crystal  symmetry  system  method  remark  result  measured
Rb2Au2Hf2PN3  Fmm2  -  HSE06  -  theoretical minimum vertical band gap 1.189 eV  -
trigonal Ge4 Si1 Sn3  P3m1, #156  -1.5% biaxial strain in the (11-20) plane, other dimensions held  GFN1-xTB (tight binding)  without LO-TO splitting  highest optical phonon frequency at Γ 308 cm-1  -
hexagonal Cu1 Li1 S1  P6_3/mmc, #194  +2% biaxial strain in the (0001) plane  PBE  -  harmonic mean of the directional hole effective masses 0.272 m_e; energy relative to the unstrained structure 7.975 meV/atom; mean in-plane stress σ_∥ (positive = tensile) 4.042 GPa  -
monoclinic Ga1 In3 P4  Cm, #8  -  r2SCAN  -  cell volume per atom 24 Å³/atom  -
tetragonal Ag1 Ga1 O2  I-42d, #122  -  MACE-MPA-0 (machine-learned potential)  -  bulk modulus K 91 GPa  Ag1 Ga1 O2 (3-layer polytype, R-3m): bulk modulus 169 GPa (powder, synchrotron XRD to 9.7 GPa)
TiScO3  R3c  on the lattice of TiInO3  LDA  -  magnetization M 0.2 Bohr magnetons per atom  -
Pb2ZrTiO6  Pmm2  started as Pmm2  PBE  doubtful  unit-cell edge length c 4.453 Å  -
3R-TaS2  -  started as R3m (form 1)  optB88-vdW  doubtful: it includes the strain energy of another functional's geometry  heat of formation -1.3 eV atom⁻¹  TaS2 (phase not stated): formation enthalpy -354 kJ/mol (298.15 K)
low quartz (SiO2)  -  -1.5% biaxial strain in the (0001) plane  PBE+D3(BJ)  -  cell volume per atom 12 Å³/atom  unstrained SiO2 (P3221): volume 12.55 Å³/atom (diffraction)
tetragonal F1 H2 In1  P4/mmm, #123  -  SCAN  -  DOS within ~0.2 eV of E_F 0.062 states/eV per atom  -
hexagonal N1 Ta1  P6_3/mmc, #194  -  optB86b-vdW  -  DOS within ~0.2 eV of E_F 0.253 states/eV per atom; average Fermi velocity 4.852 10⁵ m/s  -
tetragonal Co3 Ir3 Mo1 Ti1  P-4m2, #115  +2% biaxial strain in the (001) plane  PET-MAD-S 1.6 (machine-learned potential)  -  energy relative to the unstrained structure 13.55 meV/atom; mean in-plane stress σ_∥ (positive = tensile) 8.082 GPa  -
orthorhombic Ge1 Hf3 O8  Pmm2, #25  -  PBE  -  heat of formation -2.9 eV atom⁻¹  -
monoclinic Al3 Au2 Co2 In3  Pm, #6  -  MACE-MPA-0 (machine-learned potential)  -  modulus of rigidity (Hill average) 39.62 GPa; Hill-averaged Young's modulus 105.3 GPa  -
Si2C  P3m1  -  PBEsol  -  cell volume per atom 13 Å³/atom  -
rhombohedral Co1 Ru1 Si4  R-3m, #166  -  MACE-MPA-0 (machine-learned potential)  -  heat of formation -0.4 eV atom⁻¹  -
tetragonal Co1 Fe1 Ni1  I4mm, #107  at 16 GPa  PBEsol  -  Fermi-level density of states 1.172 states/eV per atom; average Fermi velocity 2.680 10⁵ m/s; degree of spin polarisation around E_F -65.39 %; largest single-site spin moment (m_max) 2.434 Bohr magnetons  -
Nb3Br8  R-3m  -  PBE+D3(BJ)  -  a 7.054 Å; unit-cell edge length c 38.53 Å; density 5.507 g/cm³; mean nearest-neighbour distance 2.619 Å; minimum first-shell coordination distance d_min of Nb 2.563 Å; longest center-to-vertex distance in the Nb coordination polyhedron 2.863 Å  a = 7.08, c = 38.975 Å (β), density 5.404 g/cm³ (β, X-ray density)
cubic CaF2  -  -  LDA  -  cell volume per atom 13 Å³/atom  volume 13.59 Å³/atom (298 K, diffraction)
rhombohedral Mg1 Sn1  R-3m, #166  -  r²SCAN+SOC  -  DOS within ~0.2 eV of E_F 0.274 states/eV per atom; average Fermi velocity 13.53 10⁵ m/s  -
HfSi  Fm-3m  -  LDA  -  cell volume per atom 18 Å³/atom  HfSi (Pnma): volume 16.97 Å³/atom (diffraction)
stannite-type Cu2ZnGeTe4  -  -  PET-OMat-S (machine-learned potential)  -  lowest Γ-point phonon frequency excluding acoustic modes (imaginary reported as negative) 51.21 cm-1  -
Br2 Fe1 Ga1 O2  -  two-dimensional (2D) nanosheet, on the lattice of FeGaO2Cl2  PBEsol  -  mean nearest-neighbour distance 2.107 Å; geometric thickness (center to center of the outermost atoms) 5.535 Å; ⟨d⟩ from the Br site to its 2 NNs 2.476 Å  -
tetragonal Ca2 O6 Pb1 Sn1  I4/m, #87  -  PBEsol  -  heat of formation -2.0 eV atom⁻¹  -